1. FeB-type hafnium monosilicide: DFT (PBEsol) volume 16.8 Å³ per atom [observed: volume = 16.97 Å³/atom (diffraction)]
2. diamond cubic Si in Fd-3m: SCAN highest zone-centre vibration of the computed cell 521.2 cm⁻¹
3. gallium(III) phosphide in C2/m, no. 12, neutral phosphorus self-interstitial (P<sub>i</sub>), in-plane strain: -1% biaxial, plane: (11-20), cell size: 36 atoms, μ_Ga at the Ga-rich limit: DFT-LDA (remark: doubtful: it includes the strain energy of another functional's geometry) defect formation energy 3.40 eV
4. galena (lead sulphide): HSEsol calculated band gap 0.74 eV [observed: band gap = 0.42 eV (NaCl type)]
5. Mg2SnSiN4 in I-4, neutral Mg interstitial, 32-atom cell, from the pure elements: WC (remark: doubtful: it includes the strain energy of another functional's geometry) defect formation energy 4.68 eV
6. beta-sodium tetrahydroborate in P4<sub>2</sub>/nmc, no. 137, (001)-oriented surface, slab thickness = 11.6 Å: r2SCAN meta-GGA calculated smallest direct gap 6.547 eV
7. L12 Fe3Ga in Pm-3m: DFT (PBEsol) volume 11.6 Å³ per atom [observed: volume = 12.45 Å³/atom (diffraction)]
8. SnSi<sub>3</sub>O<sub>8</sub> in Pmmm, no. 47, silver on the silicon site (Ag<sub>Si</sub>) (site 1 of 3), substituted fraction x = 1/9: DFT (PBEsol) net spin moment of the cell 1 μB, largest spin moment on one atom 0.344 μB
9. Zn<sub>6</sub>Te<sub>3</sub>S<sub>2</sub>Se in P-4m2, no. 115: PET-OMAD-S (machine-learned potential) elastic constant C44 34.28 GPa, highest zone-centre vibration of the computed cell 289.6 cm⁻¹, energy of mixing from Zn6S5Se and Zn6Te5Se in the P-4m2 structure 40.69 meV/atom
10. rock salt lead(II) telluride: DFT (PBEsol) lattice constant a 6.428 Å, density 8.371 g/cm³, mean distance to the nearest neighbour 3.214 Å, mean distance from Te to its 6 nearest neighbours 3.214 Å [observed: a = 6.461 Å (single crystal, undoped), density = 8.1 g/cm³]
11. L12 Fe3Ni in Pm-3m: vdW-DF (remark: doubtful: it includes the strain energy of another functional's geometry) energy of formation 0.12 eV per atom
12. Cs<sub>2</sub>CuF<sub>6</sub> in Fm-3m, no. 225, neutral nitrogen interstitial (N<sub>i</sub>), 36-atom simulation cell: DFT-LDA density of states within about 0.4 eV of the Fermi level 0.482 states/eV per atom, spin polarisation near the Fermi level 24.09 %, net spin moment of the cell 0.843 μB, largest spin moment on one atom 0.732 μB
13. In<sub>2</sub>AlGaS<sub>6</sub> in R3, no. 146: DFT (PBEsol) hole mass (harmonic mean over directions) 0.633 m_e, shear modulus (Hill average) 32.63 GPa, Young's modulus (Hill average) 87.38 GPa, highest zone-centre vibration of the computed cell 363.3 cm⁻¹, energy of mixing from InGaS3 and InAlS3 in the R32 structure -0.729 meV/atom, Poisson's ratio (Hill average) 0.339
14. WAs2 in C2/m, (100) surface, 16.0 Å film: r2SCAN meta-GGA (remark: doubtful: it includes the strain energy of another functional's geometry) surface energy 1.22 J/m²
15. In<sub>2</sub>ScGaAl<sub>4</sub>O<sub>12</sub> in P1, no. 1: mBJ hole mass (harmonic mean over directions) 5.657 m_e
16. In<sub>3</sub>PAs<sub>2</sub> in I-4m2, no. 119: PET-OMat-S (machine-learned potential) shear modulus (Hill average) 27.90 GPa, Young's modulus (Hill average) 70.86 GPa, elastic constant C11 94.66 GPa, elastic constant C12 20.33 GPa, elastic constant C13 39.09 GPa, elastic constant C33 75.79 GPa
17. MnP-type NiSi in Pnma, Al substituting for Si, 1 in 16: PET-OMat-S (machine-learned potential) substitution energy -0.13 eV
18. NaHg<sub>2</sub>SI in P4/mmm, no. 123: r2SCAN meta-GGA (remark: doubtful) density of states within about 0.4 eV of the Fermi level 0.147 states/eV per atom
19. copper, (110)-cut slab, thickness ≈ 10 Å, Fe substituted for the outermost Cu: DFT (PBEsol) (remark: doubtful) density of states within about 0.2 eV of the Fermi level 0.636 states/eV per atom
20. niobium disulphide in I4<sub>1</sub>/amd, no. 141, (001)-oriented surface, slab thickness = 9.5 Å: DFT (PBEsol) (remark: doubtful) density of states within about 0.2 eV of the Fermi level 0.366 states/eV per atom
21. Sb<sub>2</sub>SeTe<sub>2</sub> in R3m, no. 160, 2D sheet, 1-layer slab: PET-OMAD-S+D3(BJ) (machine-learned potential) cleavage energy 0.81 J/m²
22. Sc<sub>4</sub>In<sub>2</sub>AlN<sub>7</sub> in R3m, no. 160, neutral indium on the scandium site (In<sub>Sc</sub>) (site 2 of 4), 42-atom cell, chemical potentials of the pure elements: SevenNet-l3i5 (machine-learned potential) defect formation energy 4.76 eV
23. EuTe in I4/mmm, under -2% of biaxial strain in the (001) plane: DFT (PBE) largest spin moment on one atom 6.605 μB [observed: unstrained EuTe (NaCl type, Fm-3m): ordered moment = 6.94 μB (for Eu, extrapolated to 0 K)]
24. rutile germanium oxide, (110)-oriented surface, slab thickness = 9.4 Å: revPBE+D3 electron affinity 6.21 eV